Measurements on BaO (Fm-3m) find a shear modulus of 36.7 GPa, a Poisson's ratio of 0.297 (rock salt, 298 K, adiabatic, Hill average of single-crystal constants, ultrasonic pulse), a C11 of 125.7 GPa (single crystal, 293 K, ultrasonic) and a C12 of 50 GPa. Within BLYP, rock-salt BaO [Fm$\bar{3}$m] is found to have a G$_{iso}$ of 34.2 GPa, an isotropic Young's modulus of 87.2 GPa, a ν (polycrystalline) of 0.274, a c$_{11}$ of 104 GPa, a c$_{12}$ of 44.2 GPa and a c$_{13}$ of 44.2 GPa. rock-salt CaSe [Fm-3m] was studied in BLYP, where its G$_{iso}$ equals 30.8 GPa, its isotropic Young's modulus equals 75.0 GPa, its ν (polycrystalline) equals 0.219, its c$_{11}$ equals 92.4 GPa, its c$_{12}$ equals 20.5 GPa and its c$_{13}$ equals 20.5 GPa. As measured, K2SO4 (Pnma) has a shear modulus of 17.4 GPa, a Young's modulus of 44.1 GPa and a Poisson's ratio of 0.27. arcanite (K$_{2}$SO$_{4}$) was studied in revTPSS, where its G$_{iso}$ equals 13.5 GPa, its isotropic Young's modulus equals 34.5 GPa, its ν (polycrystalline) equals 0.278, its c$_{11}$ equals 45.9 GPa, its c$_{12}$ equals 17.8 GPa and its c$_{13}$ equals 16.4 GPa. Measurements on WB (β, orthorhombic Bf CrB-type, Cmcm) find a Young's modulus of 608 GPa. MoB-type WB was studied in AM05, where its G$_{iso}$ equals 223 GPa, its isotropic Young's modulus equals 557 GPa, its ν (polycrystalline) equals 0.247, its c$_{11}$ equals 600 GPa, its c$_{12}$ equals 253 GPa and its c$_{13}$ equals 244 GPa. When ZnTe (F-43m) is measured, the shear modulus is 23.5 GPa, the Young's modulus is 60 GPa (polycrystal, 298 K), the Poisson's ratio is 0.31, the C11 is 73.7 GPa and the C12 is 40.78 GPa (cubic, single crystal, 298 K, constant E). sphalerite ZnTe was studied in r2SCAN+D3, where its G$_{iso}$ equals 25.5 GPa, its isotropic Young's modulus equals 65.9 GPa, its ν (polycrystalline) equals 0.289, its c$_{11}$ equals 73.9 GPa, its c$_{12}$ equals 41.1 GPa and its c$_{13}$ equals 41.1 GPa. In experiments on NdB6 (Pm-3m), the C11 is 469 GPa (single crystal, 200 K, ultrasonic) and the C12 is 73 GPa (single crystal, 200 K, ultrasonic). Within MS2, NdB6 [Pm-3m] is found to have a G$_{iso}$ of 115 GPa, an isotropic Young's modulus of 286 GPa, a ν (polycrystalline) of 0.242, a c$_{11}$ of 497 GPa, a c$_{12}$ of 29.1 GPa and a c$_{13}$ of 29.1 GPa. In the lab, CoSb3 (Im-3) shows a shear modulus of 60 GPa (skutterudite, 298 K, 99% dense), a Young's modulus of 136 GPa (skutterudite, 298 K, 99% dense) and a Poisson's ratio of 0.2 (skutterudite, 298 K, 99% dense). CoSb$_{3}$ [Im$\bar{3}$] was studied in LAK, where its G$_{iso}$ equals 58.7 GPa, its isotropic Young's modulus equals 139 GPa, its ν (polycrystalline) equals 0.182, its c$_{11}$ equals 167 GPa, its c$_{12}$ equals 25.8 GPa and its c$_{13}$ equals 25.8 GPa. Within HSE06+D3, O'3-NaNiO$_{2}$ is found to have a G$_{iso}$ of 92.5 GPa, an isotropic Young's modulus of 228 GPa, a ν (polycrystalline) of 0.232, a c$_{11}$ of 244 GPa, a c$_{12}$ of 77.9 GPa and a c$_{13}$ of 66.0 GPa.